DFT results

magnesium gallium selenide (MgGa2Se4) (Cmcm, #63) | DFT (PBEsol) | lowest optical phonon at the zone centre (negative if imaginary) -85.46 cm⁻¹
SiSn (Pmma), at 2 GPa | MACE-MPA-0 (machine-learned potential) | volume 26.4 Å³/atom
Zn2Mg2SeTe3 (R3m, #160), -2% strain applied along the [11-20] axis | HSE06 hybrid DFT | lattice constant a 4.369 Å | lattice constant c 43.13 Å | density 4.544 g/cm³ | mean distance to the nearest neighbour 2.625 Å | shortest distance from Se to its first shell of neighbours 2.477 Å | longest distance from Se to its first shell of neighbours 2.624 Å
zinc-blende beryllium sulfide (F-43m, #216), (110) plane strained biaxially by -2% | PET-OMat-S (machine-learned potential) | mean lattice thermal conductivity at 300 K 200.4 W/(m K) | mean lattice thermal conductivity at 300 K with a single isotope of each element 220.6 W/(m K)
Sr2AuSi (Amm2, #38) | DFT (PBEsol) | phonon-limited resistivity at 300 K 41.2 μΩ cm
LaIBr2 (Cmc21), +2% uniaxial strain along [100] | r²SCAN+D3(BJ) | lowest optical phonon at the zone centre (negative if imaginary) 48.41 cm⁻¹
tetragonal lanthanum vanadate | HSE03 | theoretical band gap 4.26 eV; vs observed: LaVO4 (monoclinic monazite, P21/c): band gap = 3.5 eV (powder)
Ir2In2B (Immm), at 4.5 GPa | DFT-LDA | volume 15.1 Å³/atom
Sr3CaHg2Ge2 (P-4m2) | DFT-LDA | formation energy -0.72 eV/atom
LaLuY2O6 (Pm), -0.5% uniaxial strain along [100] | r2SCAN meta-GGA | longest distance from Y to its first shell of neighbours 2.548 Å | mean transverse strain 0.131 %
IrIn6 (P4/mmm, #123) | r²SCAN+D3(BJ) (remark: doubtful) | density of states within about 0.2 eV of the Fermi level 0.462 states/eV per atom
Na2PtS2 (Cmc21, #36) | SCAN0 | theoretical band gap 3.20 eV
HfZr5N6 (P4/mmm) | OFR2 | density of states within about 0.4 eV of the Fermi level 0.319 states/eV per atom
Ge2Si3C2 (R3m, #160), at 6 GPa | SCAN+rVV10 | density of states within about 0.4 eV of the Fermi level 0.141 states/eV per atom
Pb2SrS3 (Immm) | HSE06 hybrid DFT | theoretical smallest direct gap 2.106 eV
BaAl2SiSe6 (P1, #1), (010) plane strained biaxially by -1.2% | r2SCAN meta-GGA (remark: without LO-TO splitting) | highest zone-center phonon frequency 442 cm-1